HSE06@PBE predicts that ordered GaTe0.25Se0.75 [P3m1] has a calculated bandgap energy of 1.15 eV.
HSE06@PBE predicts that a 2D sheet of ordered W0.5Mo0.5S2 has a conduction band minimum below the vacuum level of 3.56 eV.
PBE predicts that Zn4Mn [Im-3m] (uniaxial strain ∥ [001]: +2%) (remark: not the ground state) has an average volume per atom of 17.6 Å³/atom.
PBE gives rock-salt ScP [Fm-3m] a near-Fermi-level density of states (DOS, window half-width ≈ 0.2 eV) of 0.128 states/eV per atom, an isotropic shear modulus μ (Hill approximation) of 63.78 GPa, an isotropic Young's modulus in the Voigt–Reuss–Hill (VRH) scheme of 157.1 GPa, a second-order elastic constant C11 of 219.5 GPa, a second-order elastic constant C12 of 36.76 GPa and a second-order elastic constant C44 of 49.96 GPa.
PBEsol gives Cr2MnO4 [I41md] a formation energy from the elements of -1.88 eV per atom.
PBE predicts that ordered Mg0.5Cd0.5Se [R3m] has a bulk modulus B_0 of 45 GPa.
r2SCAN gives ordered PbHf0.5Ti0.5O3 [Pmm2] (remark: doubtful) an average electron effective mass of 1.21 m0.
rev-vdW-DF2 predicts that In7GaWSe7 [P3m1] has a formation energy from the elements of -0.17 eV per atom.
PBEsol predicts that cubic SrSnO3 [Pm-3m] has an average electron effective mass of 0.20 m0.
PBEsol gives ordered InGa0.5Al0.5S3 [Cm] ((010) biaxial strain, ε = +3%) an average electron effective mass of 0.52 m0.
GFN1-xTB (tight binding) gives ordered Sn0.125Ge0.875 [P-43m] a near-Fermi-level density of states (DOS, window half-width ≈ 0.2 eV) of 0.044 states/eV per atom.
r2SCAN predicts that wurtzite ZnO [P63mc] (+2% uniaxial strain along [0001], other dimensions held) has a calculated bandgap energy of 1.10 eV. Experiment gives unstrained ZnO (hexagonal, P63mc) a band gap of 3.35 eV.
PBEsol gives Ca2SiO4 [P21/c] a cell length a of 5.702 Å, a b lattice parameter of 8.185 Å, a c lattice constant of 9.080 Å, a density of 3.067 g/cm3, an average nearest-neighbor distance of 1.826 Å and an interaxial angle β in the conventional cell of 118.3 °. Experimentally, it has a = 5.48 Å (X-ray diffraction by Midgley, on the paper's own axes) and a density of 3.27 g/cm³ (form I, monoclinic).
AM05 gives SiSn [F-43m] a calculated bandgap energy of 0.48 eV.
PBEsol predicts that Ni3PtCo3Fe [P-4m2] has a near-Fermi-level density of states (DOS, window half-width ≈ 0.2 eV) of 1.025 states/eV per atom, a spin polarization around the Fermi energy of -62.08 % and a largest on-site spin moment of 2.667 μ_B.
PBEsol gives W2CoAl5 [P4/mmm] a net spin moment of 0.20 μ_B/atom.
PBEsol gives ScTlF4 [P4/mmm] (uniaxial strain ∥ [001]: +1%) a strain energy per atom of 0.289 meV atom⁻¹ and a σ (uniaxial, tension positive) of 0.664 GPa.
PW91 gives NiPdGe2 [Pmc21] (ε = -2.25% along [010], all other strain components zero) a near-Fermi-level density of states (DOS, window half-width ≈ 0.2 eV) of 0.245 states/eV per atom.
revPBE predicts that FeTiLa2O6 [P4/mmm] (same cell size and shape as La2TiScO6) has a near-Fermi-level density of states (DOS, window half-width ≈ 0.2 eV) of 0.363 states/eV per atom, a spin polarization around the Fermi energy of -40.11 % and a largest on-site spin moment of 3.046 μ_B.
PBE gives MnSbS2Br [C2/m] (nonmagnetic calculation) an average volume per atom of 20.7 Å³/atom. In the lab, MnSbS2Br (C2/m) shows a volume of 23.38 Å³/atom (diffraction).
LDA gives Ti2NbVO8 [C2/m] a calculated bandgap energy of 0.00 eV.
PBE predicts that Zn3AuMn4 [P4/mmm] (uniaxial strain ∥ [100]: +0.5%) has a c lattice constant of 12.15 Å, a density of 8.756 g/cm3, an average nearest-neighbor distance of 2.646 Å, a d_min(Mn–first shell) of 2.619 Å, a maximum first-shell bond length around manganese of 3.356 Å and a strain averaged over the two transverse directions of -0.231 %.
PET-MAD-S 1.6 (machine-learned potential) gives ordered CdS0.5Se0.5 [P3m1] (ordered P3m1 structure with 38% unlike-atom pairs) an energy per atom referenced to the P3m1-ordered phase with 25% unlike pairs of 0.170 meV atom⁻¹.
PBEsol gives CuAu-ordered In0.5Ga0.5Sb (remark: doubtful) a second-order elastic constant C13 of 35.42 GPa, a second-order elastic constant C33 of 70.29 GPa and a second-order elastic constant C44 of 31.03 GPa.
rev-vdW-DF2 predicts that simple cubic Sb has an average electron speed at the Fermi level of 15.82 10⁵ m/s.
LDA predicts that GeSiN2O [Cc] (+0.5% biaxial strain in the (100) plane) (remark: doubtful) has a hole eff. mass (directional harmonic avg.) of 4.629 m0.
AM05 predicts that ordered Na0.5Li0.5TaO3 [R3] ((10-10) plane strained biaxially by -3%, remaining dimensions unchanged) (remark: doubtful) has an average electron effective mass of 0.81 m0.
PBEsol predicts that CoAuGeSi [Pmn21] has an average volume per atom of 14.6 Å³/atom.
PBEsol predicts that ordered Hf0.5Zr0.5O2 [Pmmn] ([100], [001] shear strain component = +2.25%) has an average nearest-neighbor distance of 2.065 Å, a d_min(Hf–first shell) of 2.056 Å and a maximum first-shell bond length around hafnium of 2.067 Å.
MACE-MPA-0 (machine-learned potential) gives ordered SnS1.25Se0.75 [Cm] (uniaxial strain ∥ [100]: -0.8%) an average volume per atom of 25.2 Å³/atom.
r2SCAN gives ordered Sr0.5Ba0.5ZrO3 [P4/mmm] (ε = +1.5% along [100], all other strain components zero) a strain energy per atom of 2.954 meV atom⁻¹ and a σ (uniaxial, tension positive) of 4.587 GPa.
PBEsol predicts that TlKI2 [P-3m1] has a density of 4.884 g/cm3, an average nearest-neighbor distance of 3.479 Å, a cell length a of 4.825 Å, a c lattice constant of 8.387 Å and a mean bond length between the I site and its 6 nearest neighbours of 3.487 Å.